Compound  Symmetry  System  lab value  Theory  Remark  Result
TiO2(B)  #12  +3.6% strain along [010], no Poisson relaxation  unstrained TiO2 (anatase, I41/amd): electron mass = 1 m_e (approximate)  PBE  doubtful  effective mass of electrons 2.49 mₑ
InAlGa2S6  #8  +0.75% strain applied along the [010] axis  -  PBEsol  doubtful  hole conductivity effective mass (directional harmonic mean) 0.935 mₑ
Sr2Pd2Mg  #15  -  -  MACE-MPA-0 (machine-learned potential)  -  ΔHf -0.6 eV per atom
SnC3Si  #160  P = 12 GPa  -  LDA  -  volume per atom 11 Å^3/atom
WNb3Se7Te  P3m1  +1.5% biaxial strain in the (0001) plane, other dimensions held  -  vdW-DF2  doubtful  electronic density of states near the Fermi level (within about 0.4 eV) 0.594 states/eV per atom
α-PbF2  #62  +1% (010) biaxial strain  unstrained PbF2 (Pnma): volume = 16.01 Å³/atom (diffraction)  r2SCAN  -  volume per atom 16 Å^3/atom
WMoSe4  #59  +1% strain applied along the [010] axis  -  r2SCAN+D3(BJ)-ATM  without LO-TO splitting  highest optical phonon frequency at Γ 343 cm⁻¹
LaAl2  #227  using the ScAl2 cell parameters  -  PW91  -  lowest ω_opt(Γ) (< 0 if imaginary) 134.9 cm⁻¹
CuGa  #123  -  -  PET-MAD-S 1.6 (machine-learned potential)  without LO-TO splitting  highest optical phonon frequency at Γ 185 cm⁻¹
MgAg2  #63  P = 4 GPa  -  WC  doubtful: it relaxed to a cell whose proportions differ from the given one's by over 8%  lowest ω_opt(Γ) (< 0 if imaginary) 37.39 cm⁻¹
BaSrHf2O6  #123  -  -  PBE  -  volume per atom 14 Å^3/atom
SnGe3  R3m  -1% biaxial strain in the (0001) plane  -  GFN1-xTB (tight binding)  -  strain energy Es 1.907 meV/atom; average in-plane stress (tensile positive) -1.124 GPa
HfTi3N4  #65  -  -  r2SCAN  -  lattice parameter along the a axis 6.100 Å; cell length b 8.631 Å; lattice constant c 3.060 Å; mass per unit volume 7.795 g/cm3; avg. NN distance rNN 2.143 Å; d_min(Ti–first shell) 2.127 Å
In4TeSe2S  #156  -  -  PBE+D3(BJ)  doubtful: the gap is so narrow that the bands may be inverted  hole conductivity effective mass (directional harmonic mean) 0.081 mₑ
Cs2RbF3  #139  -1.2% (110) biaxial strain  -  MACE-MPA-0 (machine-learned potential)  -  strain energy Es 1.195 meV/atom; average in-plane stress (tensile positive) -0.619 GPa
beta-Si3N4  P63/m  at 15 GPa  Si3N4 (P63/m) at ambient pressure: volume = 10.39 Å³/atom (200 K, diffraction)  r2SCAN  -  volume per atom 10 Å^3/atom
Ga2Al5As7  #5  +3% (100) biaxial strain  -  GFN1-xTB (tight binding)  -  volume per atom 23 Å^3/atom
CoPd2NiGe4  Pm  -  -  optB86b-vdW  -  electronic density of states near the Fermi level (within about 0.2 eV) 0.326 states/eV per atom
AlTaO4  C2/m  -  a = 12.135, b = 3.776, c = 6.449 Å (database entry for the structure in Z. Anorg. Allg. Chem. 596, on the paper's own axes); AlTaO4 (alumotantite, Pbcn): density = 7.47 g/cm³  PBE  -  lattice parameter along the a axis 12.27 Å; cell length b 3.812 Å; lattice constant c 6.514 Å; mass per unit volume 6.224 g/cm3; avg. NN distance rNN 1.880 Å; conventional unit cell angle β 107.7 degrees
Y3InN4  #166  -  -  LDA  -  calculated smallest direct gap 1.407 eV
HfZr3O8  #115  +1.5% (001) biaxial strain  -  PW91  doubtful  hole conductivity effective mass (directional harmonic mean) 1.429 mₑ
delta′-NbN  -  +2% (0001) biaxial strain  -  PBEsol  without LO-TO splitting  highest optical phonon frequency at Γ 644 cm⁻¹
NbSi3C2Ge2  P3m1  at 6 GPa  -  SCAN  -  electronic density of states near the Fermi level (within about 0.4 eV) 0.340 states/eV per atom
InS  C2/m  +1% biaxial strain in the (010) plane  -  LDA  -  strain energy Es 1.476 meV/atom; average in-plane stress (tensile positive) 1.053 GPa